DFT results

1. Cu2Ga2Se3S [C2]: HSE06 theoretical density 5.215 g cm⁻³, average nearest-neighbor distance 2.351 angstrom, length of lattice vector a 12.26 angstrom, b 5.590 angstrom, lattice constant c 5.566 angstrom, ∠(a, c) of the conventional cell 116.6 degrees
2. Cu2InGaTe4 [I-4]: r²SCAN theoretical density 5.488 g cm⁻³, average nearest-neighbor distance 2.517 angstrom, length of lattice vector a 6.137 angstrom, lattice constant c 13.21 angstrom, average nearest-neighbor distance at the 3-coordinate Te site 2.653 angstrom
3. tetragonal CoAgNi4Ga2 [I4/mmm, #139]: r²SCAN theoretical density 9.263 g cm⁻³, average nearest-neighbor distance 2.550 angstrom, length of lattice vector a 5.287 angstrom, lattice constant c 6.939 angstrom, average distance d_avg from Co to the 12 nearest atoms 2.581 angstrom, average distance d_avg from Ag to the 12 nearest atoms 2.581 angstrom
4. tetragonal NbNi2Mg [P4/mmm, #123]: r²SCAN theoretical density 6.535 g cm⁻³, average nearest-neighbor distance 2.623 angstrom, length of lattice vector a 3.098 angstrom, lattice constant c 6.210 angstrom, average nearest-neighbor distance at the 14-coordinate Mg site 2.946 angstrom
5. ZnSnN2 [R3m]: r²SCAN theoretical density 6.480 g cm⁻³, average nearest-neighbor distance 2.041 angstrom, length of lattice vector a 3.388 angstrom, lattice constant c 16.41 angstrom, average nearest-neighbor distance at the 4-coordinate Sn site 2.088 angstrom
6. Fe5MoGe2 [P-4m2]: r²SCAN theoretical density 8.284 g cm⁻³, average nearest-neighbor distance 2.415 angstrom, length of lattice vector a 4.654 angstrom, lattice constant c 4.817 angstrom, average distance d_avg from Fe to the 14 nearest atoms 2.736 angstrom, average distance d_avg from Mo to the 14 nearest atoms 2.739 angstrom
7. tetragonal cuprous mercuric iodide: HSE06 theoretical density 5.761 g cm⁻³, average nearest-neighbor distance 2.672 angstrom, length of lattice vector a 6.177 angstrom, lattice constant c 12.62 angstrom, average distance d_avg from Cu to the 4 nearest atoms 2.645 angstrom [experiment: density 6.116 g/cm³ (tetragonal (red)), a = 6.07, c = 12.15 Å (powder)]
8. rhombohedral Zr2Ir3Al2 [R-3m, #166]: r²SCAN theoretical density 11.06 g cm⁻³, average nearest-neighbor distance 2.564 angstrom, length of lattice vector a 4.538 angstrom, lattice constant c 20.54 angstrom, average nearest-neighbor distance at the 11-coordinate Al site 2.888 angstrom
9. monoclinic Na6Al2As3P [Cm, #8]: r²SCAN theoretical density 2.622 g cm⁻³, average nearest-neighbor distance 2.677 angstrom, length of lattice vector a 15.13 angstrom, b 6.121 angstrom, lattice constant c 6.861 angstrom, ∠(a, c) of the conventional cell 116.8 degrees
10. rhombohedral CaCAs2 [R-3m, #166]: r²SCAN theoretical density 2.789 g cm⁻³, average nearest-neighbor distance 2.077 angstrom, length of lattice vector a 4.759 angstrom, lattice constant c 18.39 angstrom, average As-site bond length (first coordination sphere) 1.754 angstrom
11. monoclinic Ta4V4Al3Sn [P2/m, #10]: r²SCAN theoretical density 9.834 g cm⁻³, average nearest-neighbor distance 2.654 angstrom, length of lattice vector a 5.167 angstrom, b 5.018 angstrom, lattice constant c 7.341 angstrom, ∠(a, c) of the conventional cell 90.47 degrees
12. triclinic Ti2Sn2TeS3Se4 [P1, #1]: r²SCAN theoretical density 3.987 g cm⁻³, average nearest-neighbor distance 2.370 angstrom, length of lattice vector a 6.643 angstrom, b 6.758 angstrom, lattice constant c 8.325 angstrom, average distance d_avg from S to the 2 nearest atoms 2.351 angstrom